Computed values

PET-OMat-S (machine-learned potential) run on Al5PAs2Sb2 (R3m) finished: volume = 25.5 Å³/atom
DFT-PBE run on M'-yttrium tantalate (P2/c), -0.8% biaxial strain in the (001) plane finished: hole mass (harmonic mean over directions) = 1.984 m_e, energy relative to the unstrained cell = 1.351 meV/atom, mean in-plane stress, positive in tension = -1.938 GPa
DFT-PBE run on CuAl (R-3m) finished: density of states within about 0.2 eV of the Fermi level = 0.330 states/eV per atom
PET-OMAD-S (machine-learned potential) run on 211 MAX phase AlNb2C, +1.6% biaxial strain in the (11-20) plane finished: volume = 14.7 Å³/atom
DFT (LDA) run on wurtzite Si0.5Ge0.5 (P63mc) finished: longitudinal speed of sound in a polycrystal = 6.438 km/s, transverse speed of sound in a polycrystal = 3.902 km/s, elastic Debye temperature = 468.6 K
PET-MAD-S 1.6 (machine-learned potential) run on ordered Sn0.0625Ge0.5625Si0.375 (P3m1) finished: elastic constant C44 = 35.58 GPa
DFT-PBE run on Sn2GeGa (Cm), on the lattice of Sn2GeSi finished: density of states within about 0.2 eV of the Fermi level = 0.430 states/eV per atom, mean Fermi velocity = 9.707 10⁵ m/s
DFT-r2SCAN run on rock-salt lead selenide (Fm-3m) finished: volume = 29.4 Å³/atom [measured: volume = 28.45 Å³/atom (120 K, diffraction)]
DFT-r2SCAN run on nickel orthotellurate (Ni3TeO6) (R3), -2% biaxial strain in the (0001) plane finished: electron effective mass = 0.40 m_e
LDA (VWN) run on VTiGe2 (Pmmm), at 4.5 GPa finished: calculated band gap = 0.00 eV
optB88-vdW run on MoZrN2 (P-3m1), P-3m1 order with 62% unlike pairs finished: density of states within about 0.4 eV of the Fermi level = 0.418 states/eV per atom
DFT-r2SCAN run on SiTa (I-4m2) finished: volume = 16.7 Å³/atom
DFT-PBEsol run on cubic VSrO3 (Pm-3m), spins ferromagnetic finished: formation energy = -2.89 eV/atom
PW91 run on ScYO3 (P3m1) finished: volume = 12.5 Å³/atom
DFT (LDA) run on Sn3SeO6 (P-1), +1.6% biaxial strain in the (001) plane, other dimensions held finished: calculated smallest direct gap = 1.807 eV
PBE+D3(BJ) run on WTaS4 (P-6m2) finished: formation energy = -1.04 eV/atom